Simulation summary

rhombohedral Pb₄Sb₂S₅Te₂ [No. 166] (-0.8% axial strain in the [11̄00] direction) was studied in r2SCAN+rVV10, where its mean electron effective mass equals 0.13 m_e.
ScInAl2N4 [I-4] (-3% biaxial strain in the (001) plane, other dimensions held) was studied in DFT (PBEsol), where its lowest optical phonon at the zone centre (negative if imaginary) equals 177.6 cm⁻¹, its mean electronic relative permittivity equals 5.886, its long-wavelength refractive index (mean over directions) equals 2.426 and its birefringence (extraordinary less ordinary index) equals -0.052.
Within DFT (PBE), rhombohedral RbO₃Cl [No. 160] (-0.8% axial strain in the [11̄00] direction) is found to have a lattice constant c of 9.306 Å, a density of 2.860 g/cm³, a mean distance to the nearest neighbour of 1.818 Å, a shortest distance from Rb to its first shell of neighbours of 3.048 Å, a longest distance from Rb to its first shell of neighbours of 3.174 Å and a mean transverse strain of 0.493 %. Experimentally, unstrained RbO3Cl (R3m) has a = 6.089, c = 8.174 Å (298 K, X-ray powder diffraction) and a density of 3.19 g/cm³ (298 K).
Within DFT (PBEsol), W2NbMoGe2Si6 [Pm] (+1% biaxial strain in the (001) plane) is found to have a longest distance from W to its first shell of neighbours of 2.719 Å and a strain normal to the (001) plane of -0.394 %.
trigonal CdZnSSe [No. 156] (in the HgZnSSe lattice) was studied in optB88-vdW, where its calculated smallest direct gap equals 0.462 eV. As measured, Cd0.5Zn0.5S0.5Se0.5 (wurtzite, P63mc) has a band gap of 2.43 eV (film, 300 K, optical transmission).
orthorhombic ZrMoP₂ [No. 44] was studied in DFT (PBE), where its density of states within about 0.2 eV of the Fermi level equals 0.283 states/eV per atom and its mean Fermi velocity equals 2.653 10⁵ m/s.
monoclinic Al₄Te₂SeS [No. 6] (-0.5% isotropic strain within the (100) plane) was studied in PET-OMat-S (machine-learned potential), where its volume equals 29.0 Å³/atom.
rhombohedral TaCrCN [No. 160] was studied in AM05, where its mean Fermi velocity equals 3.365 10⁵ m/s and its largest spin moment on one atom equals 1.960 μB.
Within DFT (PBE), α-calcium difluoride (+1% axial strain in the [001] direction) is found to have a lowest optical phonon at the zone centre (negative if imaginary) of 229.8 cm⁻¹.
hexagonal MoSSe [No. 187] (+1% isotropic strain within the (0001) plane) was studied in GFN1-xTB (tight binding) (remark: doubtful: it relaxed to a cell whose proportions differ from the given one's by over 8%), where its calculated band gap equals 0.40 eV. Measurements on MoSSe (P3m1) find an optical gap of 1.78 eV (film, 1 layer, 0 K, photoluminescence of the neutral exciton).
monoclinic In₂GaAlN₄ [No. 8] (+1.6% isotropic strain within the (001) plane) was studied in DFT (PBEsol), where its calculated band gap equals 0.70 eV.
α-trizinc diphosphide [No. 137] (+1% isotropic strain within the (100) plane) was studied in DFT-LDA, where its calculated smallest direct gap equals 0.248 eV. Measurements on unstrained Zn3P2 (tetragonal, P42/nmc) find a band gap of 1.5 eV (direct).
Within DFT (PBE), tetragonal TaIrCoAl [No. 99] is found to have a density of states within about 0.2 eV of the Fermi level of 0.645 states/eV per atom and a mean Fermi velocity of 4.254 10⁵ m/s.
Within r2SCAN meta-GGA, cubic diberyllium carbide [No. 225] (-0.75% axial strain in the [111] direction) is found to have a volume of 6.7 Å³/atom. In experiments on unstrained Be2C (Fm-3m), the volume is 6.77 Å³/atom (diffraction).
tetragonal barium titanium oxide was studied in DFT (PBEsol), where its calculated band gap equals 1.78 eV. As measured, BaTiO3 (P4mm) has a band gap of 3.1 eV (powder, diffuse reflectance).
Within PBE+D3(BJ), trigonal Ga₄Se₃S [No. 156] (+1% axial strain in the [11̄00] direction) is found to have a volume of 23.9 Å³/atom.